Calculated properties

Q: What does GGA-PBE give for In₂O₃ (indium oxide) in C2/m?
A: The volume is 13.8 Å³/atom.
As measured, In2O3 (R-3c) has a volume of 12.61 Å³/atom (diffraction).

Task: estimate the MACE-MPA-0 (machine-learned potential) result for MnCoPt6 in Pmm2.
Answer: volume 15.0 Å³/atom

Q: What does GGA-PBEsol give for LaSbRu2O6 in R3?
A: The volume is 11.9 Å³/atom.

Task: estimate the PET-OMat-S (machine-learned potential) result for GaCuCaP₂ in I4̄m2.
Answer: volume 18.3 Å³/atom

Task: estimate the MACE-MPA-0 (machine-learned potential) result for Zr₃O in P6₃22 (+1.5% biaxial strain in the (10-10) plane).
Answer: volume 18.6 Å³/atom
In the lab, unstrained Zr3O (R-3c) shows a volume of 17.83 Å³/atom (diffraction).

Q: What does MACE-MPA-0 (machine-learned potential) give for P₂Se₅ (phosphorus pentaselenide) in Fdd2?
A: The volume is 34.5 Å³/atom.
As measured, P2Se5 (P21/c) has a volume of 26.97 Å³/atom (295 K, diffraction).

Q: What does GGA-PBE give for CuRu₂ in P4/mmm?
A: The volume is 15.6 Å³/atom.

Q: What does SevenNet-l3i5+D3(BJ) (machine-learned potential) give for ordered AlTe₀.₂₅Se₀.₂₅S₀.₅ in P3m1?
A: The volume is 24.8 Å³/atom.

Task: estimate the PET-OMat-S (machine-learned potential) result for vacancy-ordered double perovskite rubidium hexachlorotellurate.
Answer: volume 32.7 Å³/atom
In the lab, it shows a volume of 29.66 Å³/atom (diffraction).

Task: estimate the GGA-PBE result for SnAu₅ in R32.
Answer: volume 18.9 Å³/atom
In the lab, it shows a volume of 17.88 Å³/atom (diffraction).

Q: What does GGA-PBEsol give for WSnLi₂O₆ in P4/m (at 2.5 GPa)?
A: The volume is 11.1 Å³/atom.

Q: What does GGA-PBE give for Sn₃AlV₁₂ in Pmmm (+2.25% biaxial strain in the (100) plane)?
A: The volume is 15.3 Å³/atom.

Q: What does GGA-PBE give for B2 MnZn in Pm-3m?
A: The volume is 13.8 Å³/atom.
Measurements on it find a volume of 14.47 Å³/atom (diffraction).

Q: What does PET-OMAD-S (machine-learned potential) give for TaNbRu2 in P4/mmm (+2.25% biaxial strain in the (001) plane)?
A: The volume is 15.7 Å³/atom.

Task: estimate the GGA-PBE result for ZrNbO₄ in P4̄m2.
Answer: volume 11.1 Å³/atom

Q: What does LDA give for Al2NP in R3m?
A: The volume is 14.6 Å³/atom.

Task: estimate the GGA-PBE result for Ni₅Co₄Fe₂Mn in Pmm2.
Answer: volume 11.2 Å³/atom

Task: estimate the GFN1-xTB (tight binding) result for TiWSe₄ in P6̄m2.
Answer: volume 18.8 Å³/atom

Task: estimate the MACE-MPA-0 (machine-learned potential) result for Hf4NbN5 in R-3m.
Answer: volume 11.5 Å³/atom

Task: estimate the GGA-PBEsol result for GeSn₂N₄ in P2₁/m.
Answer: volume 15.2 Å³/atom

Task: estimate the GGA-PBEsol result for W₃Ti₃Nb₂N₈ in P3m1 (+3% biaxial strain in the (0001) plane).
Answer: volume 10.5 Å³/atom

Task: estimate the MACE-MPA-0 (machine-learned potential) result for MgNb2O6 in P42/mnm.
Answer: volume 11.9 Å³/atom
When MgNb2O6 (Pbcn) is measured, the volume is 11.31 Å³/atom (diffraction).

Task: estimate the GGA-PBE result for NbMnLi₂O₄ in Imma (-0.75% biaxial strain in the (010) plane).
Answer: volume 10.0 Å³/atom

Q: What does EAM (force field) give for AgW₄ in I4/m?
A: The volume is 16.5 Å³/atom.

Q: What does GGA-PBEsol give for Sn₂LaKO₆ in I4̄2m?
A: The volume is 13.2 Å³/atom.

Q: What does PET-OMat-S (machine-learned potential) give for LiNbO₃ (lithium niobate) in P2₁/c (+3% uniaxial strain along [010])?
A: The volume is 12.7 Å³/atom.
Experimentally, unstrained LiNbO3 (R3c) has a volume of 10.62 Å³/atom (300 K, diffraction).

Q: What does PET-OMAD-S (machine-learned potential) give for ordered Sn₀.₅Si₀.₅C in R3m (+2.4% biaxial strain in the (0001) plane)?
A: The volume is 13.6 Å³/atom.

Q: What does LDA give for AlB₃N₂As₂ in Imm2?
A: The volume is 14.5 Å³/atom.

Task: estimate the GFN1-xTB (tight binding) result for rock-salt gallium arsenide.
Answer: volume 19.7 Å³/atom
In the lab, GaAs (F-43m) shows a volume of 22.59 Å³/atom (diffraction).

Task: estimate the PBE+U result for GaBiNi₂O₅ in Cmcm.
Answer: volume 13.2 Å³/atom

Task: estimate the SevenNet-0 (machine-learned potential) result for Ni₃PtGe₄ in Pmc2₁ (+3% uniaxial strain along [100]).
Answer: volume 14.4 Å³/atom

Q: What does SevenNet-l3i5 (machine-learned potential) give for Ni₃Fe₅ in Cmmm (-2.4% biaxial strain in the (100) plane)?
A: The volume is 11.0 Å³/atom.